* K4Cu2Fe4O9 (C2): r2SCAN meta-GGA theoretical direct band gap 2.18 eV
* TlHg2SbTe4 (R-3m): HSE06 hybrid DFT theoretical direct band gap 1.10 eV
* TlO (R-3m): HSE06 hybrid DFT theoretical direct band gap 1.00 eV
* SrBeGe2S6 (P1): HSE06 hybrid DFT theoretical direct band gap 3.67 eV
* Rb3Au3Sb2 (R-3m): DFT (PBE) theoretical direct band gap 1.21 eV
* CoThI6 (C2): r²SCAN+U+rVV10 theoretical direct band gap 2.21 eV
* Ag3Al2Te4I (Cm): r²SCANh theoretical direct band gap 1.19 eV, density ρ 5.28 g/cm^3, decomposition energy ΔE_d (compound minus competing phases) 43 meV/atom
* BP (boron monophosphide) (P63/mmc): r2SCAN meta-GGA theoretical direct band gap 1.05 eV; vs experiment: BP (F-43m): smallest direct gap 4.25 eV (film, photo- and electroreflectance)
* Li4WO5 (I4): r²SCANh theoretical direct band gap 4.71 eV, theoretical band gap including spin-orbit coupling 4.55 eV, density ρ 5.52 g/cm^3, decomposition energy ΔE_d (compound minus competing phases) 31 meV/atom; vs experiment: Li4WO5 (P-1): optical gap 4.12 eV (powder, absorption onset in UV-Vis diffuse reflectance)
* Ba4O3F2 (C2/m): r2SCAN meta-GGA theoretical direct band gap 3.52 eV
* Rb3Ag3Sb2 (R-3m): HSE06 hybrid DFT theoretical direct band gap 1.90 eV
* LaO2H (I4/mcm): HSE06 hybrid DFT theoretical direct band gap 2.94 eV